Computed values

With G₀W₀@r2SCAN, we obtain for zinc-blende ZnSe (F-43m) (on the r2SCAN structure) a theoretical least direct gap of 2.76 eV. Measurements on it find a band gap of 2.8 eV (0 K).
Calculations on 6H-perovskite ZnBa3Sb2O9 with r2SCAN0 yield a theoretical least direct gap of 5.65 eV.
Calculations on Li2In2SiS6 (Cc) (on the r2SCAN structure) with G₀W₀@r2SCAN, plus r2SCAN's shift by spin-orbit coupling yield a theoretical least direct gap of 3.89 eV. Experiment gives Li2In2SiS6 (Cc) a band gap of 3.61 eV (powder).
With rev-vdW-DF2, we obtain for β-CdTeO3 (Pnma) a theoretical least direct gap of 2.68 eV.
With vdW-DF-cx, we obtain for BiTeI (P3m1) a theoretical least direct gap of 1.15 eV. Experiment gives BiTeI (P-3m1) a band gap of 0.38 eV.
Calculations on cubic dysprosium oxide with PBE0 (remark: 4f levels left out) yield a theoretical least direct gap of 6.22 eV. Experiment gives it a band gap of 5.0 eV.
Calculations on ZnLi2Ge (#216) (single point on the r2SCAN geometry) with CAM-B3LYP yield a theoretical least direct gap of 3.27 eV.
Calculations on MnI2 (P-3m1) with r2SCAN0 yield a theoretical least direct gap of 5.22 eV. When MnI2 (P-3m1) is measured, the band gap is 4.4 eV (film, 1 layer, scanning tunnelling microscopy and spectroscopy).
Calculations on pyrite-type RuS2 (Pa-3) (on the r2SCAN structure) with HSE06 yield a theoretical least direct gap of 2.12 eV. In the lab, it shows a smallest direct gap of 1.85 eV.
Calculations on MnNa2Ge2Se6 (#140) (lattice parameters and atomic positions from r2SCAN+rVV10) with HSE06 yield a theoretical least direct gap of 2.39 eV.
Calculations on NiDySb (#216) (single point on the r2SCAN geometry) with DD-RSH-CAM (remark: 4f levels left out) yield a theoretical least direct gap of 1.35 eV.
With vdW-DF3-opt2, we obtain for Pd(IO3)2 (Pbca) a theoretical least direct gap of 1.15 eV.
Calculations on VCu2RbS4 (#40) (single point on the r2SCAN geometry) with DD-RSH-CAM with spin-orbit coupling yield a theoretical least direct gap of 3.12 eV. Experiment gives VCu2RbS4 (Ama2) a band gap of 1.45 eV (optical measurement).
With DD-RSH-CAM with spin-orbit coupling, we obtain for half-Heusler CdLiP (#216) (single point on the r2SCAN geometry) a theoretical least direct gap of 1.47 eV. When it is measured, the band gap is 1.3 eV (half-Heusler).
With PBE0, we obtain for AuTeI (#14) a theoretical least direct gap of 2.29 eV. In the lab, it shows an optical gap of 0.9 eV (approximate value, spectral reflectance).
With HSE06, we obtain for zinc bromide (ZnBr2) (#142) (remark: it relaxed far from the starting structure) a theoretical least direct gap of 4.86 eV.
Calculations on spinel Sc2CdS4 with PBEsol yield a theoretical least direct gap of 0.79 eV. Measurements on Sc2CdS4 (Fd-3m) find an optical gap of 2.3 eV (spinel, optical absorption).
With mBJ, we obtain for Cd4As2I3 (#205) (lattice parameters and atomic positions from r2SCAN+rVV10) a theoretical least direct gap of 2.13 eV.
Calculations on CdYb2S4 (#227) with r2SCAN0 yield a theoretical least direct gap of 3.10 eV. As measured, it has an optical gap of 2.5 eV (spinel, approximate, optical absorption).
With GLLB-SC, we obtain for NbCuK2S4 (#70) (lattice parameters and atomic positions from r2SCAN+rVV10) a theoretical least direct gap of 3.64 eV.
With HISS, we obtain for Bi3TeO9B (#173) (single point on the r2SCAN geometry) a theoretical least direct gap of 4.72 eV.
Calculations on InGdBa2Te5 (#36) (lattice parameters and atomic positions from r2SCAN+rVV10) with r2SCANh yield a theoretical least direct gap of 1.52 eV.
Calculations on monazite-type lead chromate with MS2 yield a theoretical least direct gap of 2.03 eV. In experiments on it, the band gap is 2.3 eV (monazite, monoclinic P21/n, optical absorption).
With HSEsol, we obtain for cubic double perovskite strontium aluminum niobate a theoretical least direct gap of 4.61 eV.